Benchmark for C2H10AlN (P21/c)

Volume
- calculated, r2SCAN+rVV10: 8.97 Å³/atom
- experiment: 9.77 Å³/atom (150 K, diffraction)